Computed values

Sc$_{2}$NCl in R$\bar{3}$m; r²SCAN; atomic volume: 15 A^3/atom
ScLaSi in I4/mmm; derived from VASP (r2SCAN) and from the RPA on formation and cohesion (on r2SCAN's orbitals); ΔE$_{f}$(RPA) − ΔE$_{f}$(DFT): 0.069 eV/atom
PtTi$_{6}$Sb in Pm$\bar{3}$, (111) surface plane; r²SCAN; surface formation energy: 1.9 J m-2
NiLaP in P6$_{3}$/mmc; r²SCAN; atomic volume: 19 A^3/atom
CdLiCl$_{3}$ in P2$_{1}$/m; r²SCAN; E$_{f}$: -1.6 eV/atom
Rb2LiSbCl6 in Fm-3m, gap: G0W0, wavelength: 589, thickness: 500; r2SCAN with independent particles and G0W0's gap, at 589 nm; refractive index at 589 nm (for photon energies below the direct gap): 1.81; Δn at 589 nm (for hν < direct E$_{g}$): 0.000
Nb$_{2}$LiO$_{5}$ in P1; the RPA on the volume (on r2SCAN's orbitals); volume in the random-phase approximation: 11.51 A^3/atom
TiErSi in P4/nmm; r2SCAN+DMFT at 600 K with a fixed double counting, paramagnetic (remark: 4f levels left out; 4f moments left out); DMFT-calculated electronic gap of the paramagnet: 0.0 eV; correlation-induced mass enhancement calculated with DMFT: 1.20; DMFT electronic specific heat coefficient per formula unit: 8.3 mJ/(mol K²); largest single-axis instantaneous local moment from dynamical mean-field theory: 1.62 μ_B; maximum single-axis long-lived local moment of the paramagnetic phase from DMFT: 0.27 μ_B
Sn$_{2}$HfF$_{8}$ in C2/m; HSE; calculated E$_{g}$^dir: 5.39 eV
Li2SnF6 in P-31m; r²SCAN; modulus of rigidity: 42 GPa; E-modulus: 105 GPa
V5Si3B in P63/mcm; r²SCAN; atomic volume: 12 A^3/atom
FeNa$_{2}$RbO$_{3}$ in Pnma; r2SCAN+U; magnetic moment: 0.0 μ_B/atom
GaCdAgTe$_{3}$ in I$\bar{4}$2d; r2SCAN+rVV10; modulus of rigidity: 16 GPa; E-modulus: 42 GPa
sillenite-type Bi$_{12}$GeO$_{20}$; r²SCAN; bulk modulus B: 62 GPa; vs experimental value: bulk modulus 63 GPa (powder, synchrotron X-ray diffraction under pressure)
Cr$_{2}$V$_{3}$B$_{6}$ in Cmmm, (111) surface plane, no spin; r²SCAN; work function φ: 4.8 eV
CuPd$_{4}$Fe$_{3}$ in P4/mmm, (112) surface plane; r²SCAN; work function φ: 4.7 eV
Y$_{4}$TlS$_{3}$ in P6$_{3}$/mmc; r²SCAN; bulk modulus B: 84 GPa
Pd6Zn2B in Fm-3m; r²SCAN; volumetric mass density: 10.25 g/cm^3; formation energy with respect to competing phases: 2 meV per atom; cohesive energy of the solid: 4.16 eV/atom; DOS at the Fermi level: 0.26 per eV per atom
MgSr$_{3}$Sb$_{2}$O$_{9}$ in P$\bar{3}$m1; r²SCAN; magnetic moment: 0.0 μ_B/atom
LiSrP3O9 in P-1; HSE; calculated band gap: 7.7 eV
ordered MgSe$_{0.2}$S$_{0.8}$ in R$\bar{3}$m; r²SCAN; E$_{f}$: -1.6 eV/atom
BaBe(PO4)F in Cc; diffusion Monte Carlo on cohesion (with LDA's fixed nodes); diffusion Monte Carlo cohesive energy: 5.79 eV/atom
B2 BeCo; revTPSS; volumetric mass density: 6.68 g/cm^3; DOS at the Fermi level: 0.86 per eV per atom; vs experimental value: density 6.307 g/cm³ (X-ray density)
PbIn$_{2}$Y in P4/mmm; revTPSS; magnetic moment: 0.0 μ_B/atom
thortveitite-type indium pyrosilicate; r²SCAN; E$_{f}$: -2.5 eV/atom
AsSCl in P2$_{1}$/c; r2SCAN+rVV10; modulus of rigidity: 8 GPa; E-modulus: 21 GPa
Sn$_{3}$Sr$_{5}$ in I4/mcm; r²SCAN; volumetric mass density: 4.33 g/cm^3; formation energy with respect to competing phases: 4 meV per atom; cohesive energy of the solid: 3.09 eV/atom; DOS at the Fermi level: 0.16 per eV per atom
AgAl(SO4)2 in C2/m; r2SCAN+rVV10; bulk modulus B: 67 GPa
ReTaSi in Ima2; r²SCAN; atomic volume: 15 A^3/atom
Cr4GeSe8 in F-43m; r²SCAN (remark: the magnetic order is undecided); largest atom-resolved magnetic moment: 2.88 μ_B; J$_{s}$: 0.00 T; magnitude of the spin polarization at the Fermi level: 0.00 %; E(lowest non-FM order) − E(FM): -1 meV per magnetic atom
AgCdVO4 in Cmcm; r²SCAN; bulk modulus B: 109 GPa
Mo$_{2}$Nb$_{6}$Hf in C2/m, (310) surface plane; r²SCAN; work function φ: 4.5 eV